{"compound": "ordered Mg0.25Cd0.25Zn0.5S", "space_group": "P3m1", "system": "(0001)-plane biaxial strain: +1%", "method": "SevenNet-0 (machine-learned potential)", "atomic volume [Å³ per atom]": 22.6}
{"compound": "ordered AlAs0.5Sb0.5", "space_group": "Cm", "system": "(100)-plane biaxial strain: -1.6%", "method": "PET-OMat-S (machine-learned potential)", "atomic volume [Å³ per atom]": 26.1}
{"compound": "KAlH4 (potassium aluminum hydride)", "space_group": "I-4m2", "experiment": "KAlH4 (I41/a): volume = 15.62 Å³/atom (diffraction)", "method": "PBE", "atomic volume [Å³ per atom]": 16.1}
{"compound": "Hf3O", "space_group": "R-3c", "method": "PBE", "atomic volume [Å³ per atom]": 17.3}
{"compound": "AlBNSb", "space_group": "Pmm2", "method": "PBE", "atomic volume [Å³ per atom]": 15.0}
{"compound": "ordered Hf0.25Zr0.5Ti0.25Si", "space_group": "Pm", "system": "(001)-plane biaxial strain: +2%", "method": "PBE", "atomic volume [Å³ per atom]": 17.3}
{"compound": "NbMoAl6", "space_group": "P4/mmm", "system": "at 16 GPa", "method": "r²SCAN", "atomic volume [Å³ per atom]": 14.0}
{"compound": "MnFe3", "space_group": "R-3m", "system": "(11-20)-plane biaxial strain: -0.5%", "method": "PBEsol", "atomic volume [Å³ per atom]": 10.8}